Simulation summary

KRb5F6 (C2/m) was studied in r²SCAN, where its E$_{f}$ equals -2.88 eV atom⁻¹. Au6SbAsS6 (R3) was studied in LAK, where its theoretical band gap equals 1.52 eV. Within r²SCAN, the (001) surface plane of WGe (tungsten germanide) (P2$_{1}$3) (7.5 Å film) is found to have a density of states within about 0.2 eV of the Fermi energy of 0.468 states/eV per atom. Within r²SCAN, a film with its surfaces parallel to the (11$\bar{2}$0) planes of SrPbCl$_{4}$ (strontium lead chloride) (about 8 Å thick ({110} on the underlying cubic axes), with Ge for the outermost Pb) is found to have a theoretical band gap of 3.59 eV. Within PW91, a film with its surfaces parallel to the (100) planes of MoO$_{2}$ (molybdenum oxide) (about 9 Å thick) (remark: doubtful) is found to have an electron work function of 4.73 eV. A two-dimensional (2D) nanosheet of GeSiP$_{2}$ (Cm) (2 layers) was studied in PBE+D3 (remark: doubtful), where its electron affinity (EA) equals 3.90 eV. BaSr2Ti3O9 (P-3m1) was studied in HSE06 (remark: doubtful: it includes the strain energy of another functional's geometry), where its enthalpy of mixing ΔH$_{mix}$ from the Pm$\bar{3}$m end members BaTiO$_{3}$ and SrTiO$_{3}$ equals 4.238 meV atom⁻¹. Measurements on PdSe2 (Pbca) find a volume of 21.20 Å³/atom (diffraction). PdSe$_{2}$ (palladium selenide) (Pa$\bar{3}$) was studied in LDA, where its volume equals 18.9 Å³ per atom.